Computed values

| Compound | Symmetry | Case | lab value | Method | Remark | Formation enthalpy [eV atom⁻¹] |
|---|---|---|---|---|---|---|
| tetragonal silicon diselenide | I-42d | - | SiSe2 (Ibam): formation enthalpy = -180 kJ/mol (298 K, thermochemical tables) | HSE06 | - | -0.50 |
| hexagonal ordered Hf₀.₅Ti₀.₅S₂ | P-6m2 | superlattice with a 1 + 1 repeat | - | r2SCAN+D3(BJ) | - | -1.51 |
| monoclinic Pb₃SSeSnTe₂ | Cm | superlattice with a 1 + 1 repeat | - | TM | doubtful: it includes the strain energy of another functional's geometry | -0.43 |
| monoclinic AgAl | P2₁/m | - | - | r2SCAN-L | doubtful: it includes the strain energy of another functional's geometry | 0.01 |
| rhombohedral O₂Pb₃Sn₂Sr₃ | R-3m | superlattice with a 2 + 2 repeat | - | GGA-PBEsol | - | -0.98 |
| Hf3N | R-3c | - | - | r²SCAN | - | -1.08 |
| cubic CZr₄ | Pm-3m | - | - | r²SCAN | - | -0.32 |
| BaSrMg6Ag4 | Pmmm | 1 + 1 superlattice | - | PET-OMat-S (machine-learned potential) | - | -0.22 |